DFT (PBE) run on CaCo2As2 (space group I4/mmm), (101) surface, 3.7 Å film finished: density of states within about 0.2 eV of the Fermi level = 0.751 states/eV per atom, largest spin moment on one atom = 0.000 μB
DFT (PBEsol) run on ZnCdHfSnO6 (space group R3) finished: density = 7.909 g/cm³, mean distance to the nearest neighbour = 2.050 Å, lattice constant a = 5.401 Å, lattice constant c = 14.24 Å, mean distance from Zn to its 3 nearest neighbours = 2.028 Å, mean distance from Cd to its 3 nearest neighbours = 2.174 Å
LAK run on Bi5SbTe9, neutral Te vacancy (site 7 of 9) in a sheet, 30-atom cell, from the pure elements (remark: doubtful: it includes the strain energy of another functional's geometry) finished: defect formation energy = 1.2 eV
HSE06@PBE run on GeO4Si (space group P-421m, no. 113), (100) slab, 4.4 Å thick film finished: ionization potential = 9.2 eV
DFT (PBEsol) run on O4TiV (space group Cmmm, no. 65) finished: volume = 10 Å³ per atom
DFT (PBE) run on AsIn3P2 (space group P3m1, no. 156), (11-20) slab, 4.2 Å thick film finished: ionization potential = 5.2 eV
r2SCAN meta-GGA run on fcc Pb (remark: doubtful) finished: density of states within about 0.4 eV of the Fermi level = 0.550 states/eV per atom
DFT (PBE) run on Ti3Zr (space group P63/mmc, no. 194) finished: calculated band gap = 0.0 eV [measured: Ti0.75Zr0.25 (alloy, α (hcp), P63/mmc): band gap = 0 eV (a metal, no gap)]
PET-MAD-S 1.6 (machine-learned potential) run on wurtzite InP (space group P63mc), (10-10) surface, 10.9 Å film finished: surface energy = 0.6 J/m² [measured: InP (F-43m): surface energy = 0.86 J/m² ((110) face, fracture surface energy)]
DFT (PBEsol) run on GaO6Y3 (space group R3, no. 146) finished: energy of formation = -3.2 eV per atom
r2SCAN meta-GGA run on MoPO5 (space group P4/n), Sn substituting for P, 1 in 4 (remark: doubtful: it includes the strain energy of another functional's geometry) finished: substitution energy = 4.3 eV
PET-MAD-S 1.6 (machine-learned potential) run on C2MoTa (space group P-6m2, no. 187), V_Ta (q = 0), supercell size: 36 atoms, reference: pure elements finished: defect formation energy = 4.9 eV
DFT (PBEsol) run on FeNi3, (111)-oriented slab, approx. thickness 8 Å, Pd instead of the outermost Ni (remark: doubtful) finished: mean distance to the nearest neighbour = 2.444 Å, height between the outermost atoms = 6.489 Å, distance from a replaced site to the nearest atom of the rest of the film = 2.485 Å
DFT (PBEsol) run on CoNiSi4 (space group P4/mmm), (101) surface, 9.2 Å film finished: work function = 5.1 eV
DFT (PBE) run on GaIn2Sb3 (space group I-4m2, no. 119), (100) slab, 4.6 Å thick film finished: surface energy = 0.3 J/m²
SevenNet-l3i5 (machine-learned potential) run on CoFe2Pd (space group P4/mmm, no. 123) (remark: doubtful: it relaxed to a cell whose proportions differ from the given one's by over 8%) finished: shear modulus (Hill average) = 60.26 GPa, Young's modulus (Hill average) = 159.2 GPa, elastic constant C11 = 263.8 GPa, elastic constant C12 = 36.43 GPa, elastic constant C13 = 133.9 GPa, elastic constant C33 = 203.2 GPa
DFT (PBE) run on Pd5Ni (space group P-3m1), (10-10) surface, 4.8 Å film finished: work function = 5.1 eV
DFT (PBE) run on Heusler Cu2InSc (space group Fm-3m, no. 225), (110) slab, 4.5 Å thick film finished: density of states within about 0.2 eV of the Fermi level = 0.667 states/eV per atom
r2SCAN meta-GGA run on SnSi2CGe2 (space group P1) finished: density of states within about 0.4 eV of the Fermi level = 0.124 states/eV per atom
r2SCAN meta-GGA run on KLaO4Ru (space group I4mm, no. 107), biaxially strained by +3% in the (001) plane finished: density of states within about 0.4 eV of the Fermi level = 0.668 states/eV per atom
HSE06@PBE run on CdPbSSe (space group R3m, no. 160), S_i (q = 0), 28-atom supercell finished: calculated widest gap near the Fermi level = 1.240 eV, calculated gap between filled and empty levels = 1.240 eV
MACE-MPA-0 (machine-learned potential) run on Mg3O5Zn2 (space group I4/mmm, no. 139) finished: volume = 10 Å³ per atom
RPBE run on BaS2 (space group Cmcm, no. 63), (001) slab, 9.0 Å thick film finished: calculated smallest direct gap = 1.497 eV
DFT-LDA run on CaF2 (space group Fm-3m, no. 225) finished: calculated smallest direct gap = 7.235 eV [measured: smallest direct gap = 12.1 eV (far-UV reflectance)]
DFT (PBEsol) run on BiIn2Te3 (space group P-3m1, no. 164), (10-10) slab, 15.3 Å thick film finished: mean distance to the nearest neighbour = 3.032 Å, distance between the film's outermost nuclei = 13.85 Å, shortest distance between two atoms = 2.953 Å
DFT (PBE) run on BrCl5Na6 (space group P2/m, no. 10), Pb_Na (site 1 of 4), sublattice concentration 1/12 finished: lattice constant a = 5.780 Å, lattice constant b = 5.762 Å, lattice constant c = 9.569 Å, mean distance from the doped site to its 6 nearest neighbours = 3.134 Å, change in volume per atom = 5.328 %
r2SCAN meta-GGA run on Ga3InN4 (space group P3m1, no. 156), Sn_Ga (site 3 of 3), sublattice concentration 1/12 (remark: doubtful: it includes the strain energy of another functional's geometry) finished: substitution energy = 2.3 eV
MACE-MPA-0 (machine-learned potential) run on BeMg2S2Se (space group P3m1), neutral Mg-on-Be antisite, 24-atom cell, from the pure elements finished: defect formation energy = -1.5 eV
DFT (PBEsol) run on Ta2Ga3 (space group P4/m), (100) surface, 9.5 Å film finished: density of states within about 0.2 eV of the Fermi level = 0.534 states/eV per atom
DFT (PBEsol) run on AlAs2Ga (space group P2/m, no. 10), V_Ga (q = 0), 32-atom supercell finished: mean outward shift of the defect site's first shell of neighbours = -0.023 Å, largest shift of a host atom = 0.677 Å
DFT (PBEsol) run on brookite O2Ti, (010) slab, 4.6 Å thick film finished: electron affinity = 4.7 eV [measured: O2Ti (rutile, P42/mnm): electron affinity = 4 eV (single crystal, derived from Au barrier height, assuming effective mass 9 m0, Au Schottky barrier)]
revPBE run on wurtzite CdTe (space group P63mc, no. 186), (10-10) slab, 16.2 Å thick film (remark: doubtful: it includes the strain energy of another functional's geometry) finished: surface energy = 0.1 J/m²